Calculated properties

Crystal; Symmetry; Case; Method; Remark; Result; expt.
MoSi3C4; Cm; -3% strain along the [001] axis, no transverse cell relaxation; GFN1-xTB (tight binding); doubtful: the average over energy may be far from the value at the Fermi level itself, and can even change the other way; electronic density of states near the Fermi level (within about 0.4 eV) 0.210 states/eV per atom; -
Co2FeAl; Cmcm; -; PBEsol; -; "electronic density of states near the Fermi level (within about 0.4 eV) 0.463 states/eV per atom; spin polarisation in the vicinity of the Fermi level 0.41 %; largest on-site spin moment 2.772 μB; total energy with respect to the Cmmm configuration with 50% unlike-atom pairs -12.87 meV per atom"; CoFe0.5Al0.5 (Pm-3m): ordered moment 2.68 μB (film, 10 nm, for Fe, 300 K, XMCD sum rules)
PtInSn; Pmmn; -; PBEsol; -; electronic density of states near the Fermi level (within about 0.4 eV) 0.335 states/eV per atom; -
Sr3CdIrO6; R-3c; -; PBE; doubtful; "electronic density of states near the Fermi level (within about 0.4 eV) 0.340 states/eV per atom; spin polarisation in the vicinity of the Fermi level -44.78 %"; -
spinel ZnNi2O4; -; spin polarisation off; r2SCAN; doubtful; electronic density of states near the Fermi level (within about 0.4 eV) 0.838 states/eV per atom; -
NbW3S7Se; P3m1; -; LDA; -; electronic density of states near the Fermi level (within about 0.4 eV) 0.190 states/eV per atom; -
Cu2NiO3; P4_2/mmc; +1.2% [110] uniaxial strain; AM05; -; electronic density of states near the Fermi level (within about 0.4 eV) 0.629 states/eV per atom; -
BaSn2S3; Cmcm; -; PBEsol; -; electronic density of states near the Fermi level (within about 0.4 eV) 0.324 states/eV per atom; -
Pd3NiSi8; Cmmm; -; r2SCAN; -; electronic density of states near the Fermi level (within about 0.4 eV) 0.282 states/eV per atom; -
cubic perovskite BaFeO3; -; (001)-layered antiferromagnetic order; PBEsol; -; "electronic density of states near the Fermi level (within about 0.4 eV) 0.279 states/eV per atom; largest on-site spin moment 2.856 μB; total energy with respect to the ferromagnetically initialised solution 53.63 meV per Fe atom"; -
Sn3Si3C4Ge2; P3m1; -; LDA; doubtful: the average over energy may be far from the value at the Fermi level itself, and can even change the other way; electronic density of states near the Fermi level (within about 0.4 eV) 0.154 states/eV per atom; -
Mo3ReS8; Pmm2; ε_biax = -1% in the (010) plane; GFN1-xTB (tight binding); doubtful: it relaxed to a cell whose proportions differ from the given one's by over 8%; "electronic density of states near the Fermi level (within about 0.4 eV) 0.228 states/eV per atom; energy difference ΔE with respect to the unstrained lattice 2.053 meV per atom; mean in-plane stress (negative in compression) -1.828 GPa"; -
NbPBr; P-6m2; ε_biax = -1% in the (0001) plane; PBE+D3(BJ); -; "electronic density of states near the Fermi level (within about 0.4 eV) 0.655 states/eV per atom; energy difference ΔE with respect to the unstrained lattice 2.176 meV per atom; mean in-plane stress (negative in compression) -1.743 GPa"; -
YAl3B4N8; Pmm2; -; PBE+D3(BJ); doubtful; electronic density of states near the Fermi level (within about 0.4 eV) 0.231 states/eV per atom; -
CrTiNbN3; P-3m1; -; LDA; -; "electronic density of states near the Fermi level (within about 0.4 eV) 0.513 states/eV per atom; spin polarisation in the vicinity of the Fermi level 7.83 %; largest on-site spin moment 1.749 μB"; -
NiPdRh4S8; F-43m; ε_biax = -1.2% in the (001) plane; PBEsol; -; electronic density of states near the Fermi level (within about 0.4 eV) 0.601 states/eV per atom; -